{"formula": "ordered AlP0.5As0.5", "sg": "R3m, No. 160", "case": "(11-20) surface plane, 3.9 Å film", "xc": "r²SCAN", "remark": "doubtful: it includes the strain energy of another functional's geometry", "surface energy [J/m²]": 0.75}
{"formula": "Ga2AlAs2Sb", "sg": "I-4m2", "case": "(100) surface, 4.2 Å film", "xc": "PBE+D3(BJ)", "ionization energy [eV]": 4.95}
{"formula": "MgCd2ZnTe2Se2", "sg": "P1", "xc": "PBEsol", "polycrystalline P-wave velocity [km/s]": 3.638, "transverse acoustic velocity v_T in polycrystalline form [km/s]": 1.772, "Debye characteristic temperature from elastic data [K]": 192.9}
{"formula": "Ge1 P2 Zn1", "sg": "P-4m2, No. 115", "xc": "PBEsol", "a-axis length [Å]": 3.805, "unit-cell edge length c [Å]": 5.455}
{"formula": "CuAu-ordered Ga2AsP", "sg": "P-4m2", "xc": "PBE+D3(BJ)", "G_H [GPa]": 45.65, "aggregate Young's modulus Y (VRH) [GPa]": 114.5, "max. Γ phonon freq. (computed cell) [1/cm]": 353.9, "GaAs–GaP mixing energy (F-43m endmembers as reference) [meV/atom]": 7.471, "ν_H": 0.254, "polycrystalline P-wave velocity [km/s]": 5.448}
{"formula": "cinnabar HgTe", "sg": "P3_121, No. 152", "experiment": "HgTe (F-43m): band gap 0 eV (a semimetal, at an unstated temperature)", "xc": "PBEsol", "theoretical widest band gap in the vicinity of the Fermi level [eV]": 0.362, "theoretical ε(lowest unoccupied) − ε(highest occupied) [eV]": 0.362}
{"formula": "La1 O1 S1", "sg": "Cmce, No. 64", "experiment": "optical gap 2.56 eV (the onset of absorption within the sulphur pairs, at an unstated temperature, by diffuse reflectance, on a powder)", "xc": "PBE0@PBE", "theoretical E_g [eV]": 3.34}
{"formula": "Ga1 In1 N1 Sb1", "sg": "R3m, No. 160", "case": "(11-20) surface plane, 3.9 Å film", "xc": "PBE", "ionization energy [eV]": 4.91}
{"formula": "Ag1 Li1 S1", "sg": "Cmcm, No. 63", "case": "(1 0 0) surface plane, 9.0 Å film", "xc": "LDA", "mean distance to the closest neighbouring atom [Å]": 2.347, "distance between the top and bottom atomic planes of the slab [Å]": 7.131, "shortest interatomic contact [Å]": 2.322}
{"formula": "orthorhombic LaScO3", "sg": "Pnma, No. 62", "experiment": "band gap 6.0 eV (onset of optical conductivity)", "xc": "PBEsol0", "theoretical widest band gap in the vicinity of the Fermi level [eV]": 6.593, "theoretical ε(lowest unoccupied) − ε(highest occupied) [eV]": 6.593}
{"formula": "Al3 O6 V1", "sg": "R-3, No. 148", "xc": "PBEsol", "density [g/cc]": 4.255, "mean distance to the closest neighbouring atom [Å]": 1.869, "a-axis length [Å]": 4.805, "unit-cell edge length c [Å]": 26.69, "average nearest-neighbor distance around V (CN = 6) [Å]": 2.006}
{"formula": "Ga7 Te10", "sg": "R32, No. 155", "case": "substitutional Cl impurity at the Te site (Cl_{Te}) (site 2 of 5), 1 in 20", "xc": "PBE", "theoretical widest band gap in the vicinity of the Fermi level [eV]": 0.634, "theoretical ε(lowest unoccupied) − ε(highest occupied) [eV]": 0.000}
{"formula": "ordered Mg0.5Cd0.5SnO3", "sg": "R3, No. 146", "case": "substitutional Bi impurity at the Sn site (Bi_{Sn}) (site 1 of 2), 1 in 8", "xc": "r²SCAN", "a-axis length [Å]": 5.428, "unit-cell edge length c [Å]": 14.47, "average distance from the impurity site to the 6 nearest atoms [Å]": 2.226, "per-atom volume change ΔV/V_0 [%]": 1.899}
{"formula": "Ga1 O3 Sc1", "sg": "R3c, No. 161", "xc": "HSE06", "theoretical E_g [eV]": 5.73}
{"formula": "Ge1 Mg5", "sg": "R32, No. 155", "case": "(10-10) surface plane, 4.7 Å film", "xc": "PBE", "surface energy [J/m²]": 0.69}
{"formula": "Al2TeSe", "sg": "R3m", "case": "sheet, 1 layer", "xc": "LDA", "theoretical lowest direct bandgap [eV]": 1.971}